Calculated properties

compound & symmetry & system & method & remark & result & observed \\
\hline
orthorhombic SiP & Pnnm, No. 58 & at 8 gigapascals & r2SCAN & - & computed band gap 0.00 eV & SiP (Cmc21) at ambient pressure: band gap 1.71 eV \\
rhombohedral TiZr3Se8 & R-3m, No. 166 & at 1 gigapascals & r2SCAN & doubtful: the gap is so narrow that the bands may be crossed or inverted & computed smallest direct gap 0.137 eV & - \\
orthorhombic Ag3Ni5 & Fmmm, No. 69 & -3.6% strain applied along the [100] axis & PBEsol+DMFT & - & largest lasting moment of a d shell in the paramagnet 0.446 μB; largest instantaneous moment of a d shell 1.020 μB; mass enhancement of the quasiparticles 3.002 & - \\
tetragonal In5Zr4Zn & P4/mmm, No. 123 & in the unit cell of MgZr4In5 & LDA & - & density of states within about 0.2 eV of the Fermi level 0.625 states/eV per atom & - \\
TiPbSe & P4/nmm & - & WC & - & density of states within about 0.2 eV of the Fermi level 0.619 states/eV per atom & - \\
cubic NiIr7 & Fm-3m, No. 225 & +3% strain applied along the [110] axis & PBEsol & - & volume 14.0 Å³ per atom & - \\
trigonal Nb3TiS4Se4 & P3m1, No. 156 & - & LDA & - & density of states within about 0.4 eV of the Fermi level 0.655 states/eV per atom; largest spin moment on one atom 0.000 μB & - \\
Ta2Mo3 & I4/mmm & - & r2SCAN+SOC & - & formation energy -0.20 eV per atom & - \\